Simulation summary

ordered GeHf0.5Ti0.5O3 [Amm2, no. 38] by HSE06 hybrid DFT -> theoretical band gap 3.6 eV
FeAs [P63/mmc] by rSCAN -> theoretical band gap 0.0 eV [observed: FeAs (Pnma): band gap 0 eV (metallic, no gap)]
cubic double perovskite MgO6Sr2Te by HSE06 hybrid DFT -> theoretical band gap 4.5 eV
trigonal Te [P3121], +0.5% biaxial strain in the (0001) plane by DFT (PBE) -> theoretical band gap 0.2 eV [observed: unstrained Te (P3121): band gap 0.33 eV (298 K)]
SrHfO3 [Pm-3m], at 20 GPa by PBEsol+U -> theoretical band gap 3.8 eV [observed: SrHfO3 (cubic perovskite, Pm-3m) at ambient pressure: band gap 6.1 eV]
SiO2 [P6222] by r2SCAN meta-GGA -> theoretical band gap 6.1 eV [observed: SiO2 (phase not stated): band gap 9.0 eV (300 K)]
Cd4Hg2STe5 [P3m1, no. 156] by DFT-LDA -> theoretical band gap 0.0 eV
ordered CuGa0.5Al0.5O2 [P-3m1, no. 164], (10-10) in-plane biaxial strain of +2.4% by B3LYP -> theoretical band gap 3.0 eV [observed: unstrained CuGa0.5Al0.5O2 (alloy, R-3m): band gap 2.84 eV (optical absorption)]